DFT results

- MoNSb [P4/nmm]: DFT (PBEsol) theoretical density 7.719 g cm⁻³, mean nearest-neighbour distance 2.112 Å, a-axis length 3.407 Å, cell length c 8.589 Å, Sb-site bond length averaged over the 5 nearest neighbours 2.547 Å
- yttrium tantalum oxide YTaO4 [Cmmm]: DFT (PBEsol) theoretical density 7.033 g cm⁻³, mean nearest-neighbour distance 2.022 Å, a-axis length 6.906 Å, unit-cell edge length b 7.109 Å, cell length c 3.211 Å, Y-site bond length averaged over the 6 nearest neighbours 2.230 Å [experiment: YTaO4 (phase not stated): density = 7.5 g/cm³ (Nb-activated phosphor)]
- BGaSb2 [P3m1]: DFT-LDA theoretical density 6.015 g cm⁻³, mean nearest-neighbour distance 2.364 Å, a-axis length 3.941 Å, cell length c 6.651 Å, B-site bond length averaged over the 4 nearest neighbours 2.353 Å
- Al2Ni intermetallic [Immm]: DFT (PBE) theoretical density 4.613 g cm⁻³, mean nearest-neighbour distance 2.552 Å, a-axis length 3.107 Å, unit-cell edge length b 3.263 Å, cell length c 7.999 Å, Ni-site bond length averaged over the 12 nearest neighbours 2.697 Å
- hafnium oxide HfO2 [P42/nmc]: DFT (PBE) theoretical density 10.32 g cm⁻³, mean nearest-neighbour distance 2.060 Å, a-axis length 3.592 Å, cell length c 5.250 Å, minimum nearest-neighbour distance for Hf 2.060 Å [experiment: HfO2 (phase not stated): density = 10.2 g/cm³]
- ilmenite-type O3SnZn [R-3]: DFT (PBEsol) theoretical density 6.745 g cm⁻³, mean nearest-neighbour distance 2.030 Å, a-axis length 5.311 Å, cell length c 14.03 Å, minimum nearest-neighbour distance for Sn 2.047 Å [experiment: a = 5.284, c = 14.091 Å (powder, X-ray diffraction)]
- Mn2SeSO8 [Amm2], spins alternating (100) planes: r2SCAN meta-GGA theoretical density 3.853 g cm⁻³, mean nearest-neighbour distance 1.650 Å
- tantalum molybdenum carbide Ta3MoC4 [Pm-3m]: DFT (PBE) theoretical density 12.91 g cm⁻³, mean nearest-neighbour distance 2.227 Å, a-axis length 4.453 Å, Mo-site bond length averaged over the 6 nearest neighbours 2.227 Å
- FeKLaO6Ta [P4mm]: DFT (PBEsol) (remark: not the ground state) theoretical density 6.929 g cm⁻³, mean nearest-neighbour distance 2.086 Å, a-axis length 3.916 Å, cell length c 7.984 Å, Fe-site bond length averaged over the 6 nearest neighbours 1.985 Å
- NiCu8Pt3 intermetallic [I-4m2]: DFT (PBEsol) theoretical density 12.97 g cm⁻³, mean nearest-neighbour distance 2.575 Å, a-axis length 3.692 Å, cell length c 21.66 Å, mean distance between the Pt site and its first-shell neighbors 2.701 Å
- MnCo intermetallic [Pm-3m]: DFT (PBEsol) theoretical density 8.463 g cm⁻³, mean nearest-neighbour distance 2.439 Å, a-axis length 2.817 Å, Mn-site bond length averaged over the 8 nearest neighbours 2.439 Å
- zirconium iodide ZrI4 [P-43m], -2% biaxial strain in the (001) plane: rev-vdW-DF2 theoretical density 4.396 g cm⁻³, mean nearest-neighbour distance 2.690 Å, min. Zr–1NN distance 2.690 Å, first-shell Zr bond distance (max.) 2.690 Å, out-of-plane strain ε⊥ for the (001) orientation 1.482 % [experiment: unstrained ZrI4 (cubic, Pa-3): density = 4.85 g/cm³]
- gallium nitride GaN [P-6m2]: rev-vdW-DF2 theoretical density 5.098 g cm⁻³, mean nearest-neighbour distance 1.858 Å, a-axis length 3.218 Å, cell length c 6.083 Å, Ga-site bond length averaged over the 3 nearest neighbours 1.858 Å [experiment: GaN (wurtzite, P63mc): density = 6.1 g/cm³ (300 K)]
- ordered In0.2Ga0.6Al0.2P [R3m]: DFT (PBE) theoretical density 3.831 g cm⁻³, mean nearest-neighbour distance 2.397 Å, a-axis length 3.954 Å, cell length c 48.58 Å, P-site bond length averaged over the 4 nearest neighbours 2.425 Å
- diamond-cubic Ge [Fd-3m]: DFT (PBEsol) theoretical density 5.246 g cm⁻³, mean nearest-neighbour distance 2.462 Å, a-axis length 5.687 Å, Ge-site bond length averaged over the 4 nearest neighbours 2.462 Å [experiment: density = 5.36 g/cm³ (diamond, 293 K), a = 5.66 Å (diamond, 300 K)]
- BrCs2PRb2 [R-3m]: DFT (PBE) theoretical density 2.950 g cm⁻³, mean nearest-neighbour distance 3.506 Å, a-axis length 6.023 Å, cell length c 29.43 Å, Br-site bond length averaged over the 8 nearest neighbours 3.889 Å